We ran DFT (PBEsol) on AgCuF6 (P312) (+3.6% shear strain between [1-100] and [0001]) and found that its elastic strain energy is 2.229 meV/atom and its shear stress is 1.633 GPa.
When TlH2N (P21/m) is calculated with vdW-DF2, the m_e* is 0.34 m_e.
When Sr₆SiGeO₂ (#123) is calculated with hybrid DFT (HSE06) (remark: doubtful: the gap is so narrow that the bands may be inverted), the hole effective mass (harmonic mean over directions) is 0.063 m_e.
When Ag₂PbSiSe₂Te₂ (#5) is calculated with DFT (r2SCAN), the volume is 28.4 A^3/atom.
We ran DFT (r2SCAN) on Y3PSb2 (P-3m1) and found that its lattice parameter a is 4.239 Å, its c-axis length is 10.56 Å, its ρ is 5.469 g cm⁻³, its mean nearest-neighbour (NN) spacing is 2.983 Å, its shortest bond length from P to its first coordination sphere is 2.900 Å and its longest center-to-vertex distance in the P coordination polyhedron is 2.900 Å.
We ran hybrid DFT (HSE06) on wadsleyite (Mg2SiO4) (Imma) (at 5 GPa) and found that its strong optical absorption onset E_onset at 10 μm⁻¹ is 8.319 eV, its spectral reflectance at 589 nm is 5.745 %, its 589 nm refractive index is 1.631, its 589 nm extinction coefficient is 0.000, its 193 nm refractive index is 1.773 and its 193 nm extinction coefficient is 0.000. As measured, Mg2SiO4 (beta, Imma) at ambient pressure has a refractive index of 1.702 (mean index of birefringent phase).
When V₆N (#162) is calculated with SevenNet-l3i5 (machine-learned potential), the volume is 12.6 A^3/atom.
We ran r²SCAN+D3(BJ)-ATM on Sc₄CdCu₂Zn (#166) ((0001) biaxial strain, ε = +1.5%) and found that its electronic density of states near the Fermi level (within about 0.2 eV) is 0.716 states/eV per atom, its elastic strain energy is 4.785 meV/atom and its average in-plane stress (σ_xx + σ_yy)/2 (tensile > 0) is 2.710 GPa.
When TaZn (P4/nmm) is calculated with PET-OMat-S (machine-learned potential) (remark: without LO-TO splitting), the highest-frequency Γ mode without LO–TO splitting is 189 cm-1.
We ran r²SCAN+rVV10 on Cd2Pb4I11Br (Pm) and found that its m_e* is 0.68 m_e.
When TiAu₃ (#59) is calculated with DFT (r2SCAN), the volume is 16.9 A^3/atom.
We ran GFN1-xTB (tight binding) on TiO2(B) (C2/m) (-0.5% uniaxial strain along [100]) (remark: doubtful) and found that its m_e* is 2.42 m_e. In experiments on unstrained TiO2 (anatase, I41/amd), the electron mass is 1 m_e (smallest effective mass, slightly oxygen-deficient).
We ran DFT (PBEsol) on MgLuPd₄In₂ (#166) and found that its ΔH_f is -0.75 eV atom⁻¹.
We ran hybrid DFT (HSE06) on Li₂TeF₆ (#163) and found that its E − E(P3̄1m order, 67% unlike pairs) is 53.13 meV/atom.
When LaCu₂Ga₂ (#129) (cell parameters taken from SrCu₂Ga₂) is calculated with DFT (PBEsol), the electronic density of states near the Fermi level (within about 0.2 eV) is 0.659 states/eV per atom.
When Cr3Si-type trimolybdenum silicide is calculated with hybrid DFT (HSE06), the volume is 14.3 A^3/atom. In experiments on it, the volume is 14.64 Å³/atom (diffraction).